PBE predicts that Ru₂RhCo (P2/m) (sheared by +3.38% between the [100] and [010] axes) has a density of states within about 0.2 eV of the Fermi energy of 1.141 states/eV per atom, an average Fermi velocity of 4.576 10⁵ m/s, a strain energy per atom of 8.590 meV atom⁻¹ and a shearing stress (τ) of 6.028 GPa.

GFN1-xTB (tight binding) predicts that ordered Si₀.₅Ge₀.₅ (P6₃/mmc) has an incompressibility of 104 GPa.

GW (G0W0 from PBE) gives ScNbO₄ (P4̄m2) (at 12 gigapascals) a computed direct band gap of 3.340 eV. Measurements on ScNbO4 (monoclinic wolframite-type, P2/c) at ambient pressure find a band gap of 4.8 eV (powder, UV-vis diffuse reflectance).

PBEsol gives Nb₂O₅ (Pbam) (under uniaxial strain of +1% in the [010] direction, other dimensions fixed) (remark: without LO-TO splitting) a highest-frequency Γ mode without LO–TO splitting of 977 cm^-1. Measurements on unstrained Nb2O5 (H, P2/m) find a highest zone-centre phonon of 995 cm⁻¹ (298 K).

PBE predicts that half-Heusler MgAuSn (at 6 gigapascals) has a wavenumber of the lowest-lying optical phonon at the Brillouin zone centre (negative if imaginary) of 145.5 cm^-1.

PBE gives TiGe3O8 (Immm) (on the lattice of TiSi3O8) a static dielectric constant of 23.5.

SCAN predicts that a sheet of Sc2Sb2S3Te3 has an EA of 4.20 eV.

PBE gives Al₂CO (P6̄m2) a computed direct band gap of 1.755 eV.

PBE+D3(BJ) predicts that Sn3S4Se2 (P-3m1) (+1.5% biaxial strain in the (0001) plane) has a hole effective mass (harmonic mean over directions) of 0.594 m_e.

r2SCAN predicts that YSc₄N₅ (Immm) ((001) in-plane biaxial strain of +0.8%) has a computed energy band gap of 0.39 eV.

r2SCAN gives CsCl-type MgSc a unit-cell parameter a of 3.597 Å, a density ρ of 2.471 g/cc, a mean distance to the closest neighbouring atom of 3.115 Å, a minimum first-shell coordination distance d_min of Sc of 3.115 Å and a maximum first-shell bond length around scandium of 3.115 Å. Experiment gives MgSc (Pm-3m) a = 3.597 Å (CsCl type, 298 K).

PBEsol gives ordered WGe₀.₅Si₁.₅ (Cmmm) (under uniaxial strain of -3% in the [100] direction, other dimensions fixed) (remark: without LO-TO splitting) a highest-frequency Γ mode without LO–TO splitting of 453 cm^-1.

PBE gives an atomically thin sheet of GaCl₃ a mean distance to the closest neighbouring atom of 2.402 Å, a thickness d from the bottommost to the topmost atom of 2.755 Å, a unit-cell parameter a of 6.145 Å and a mean bond length between the Ga site and its 6 nearest neighbours of 2.402 Å.

rSCAN predicts that LaSc₄InN₆ (C2/m) (remark: doubtful: it includes the strain energy of another functional's geometry) has a ΔE_f of -1.62 eV atom⁻¹.

PBE predicts that LuScO₃ (P3m1) has a volume per atom of 12.0 A^3/atom.

PBE predicts that nitratine (NaNO₃) (R3̄c) ((112̄0) in-plane biaxial strain of -0.75%) has a computed direct band gap of 3.256 eV.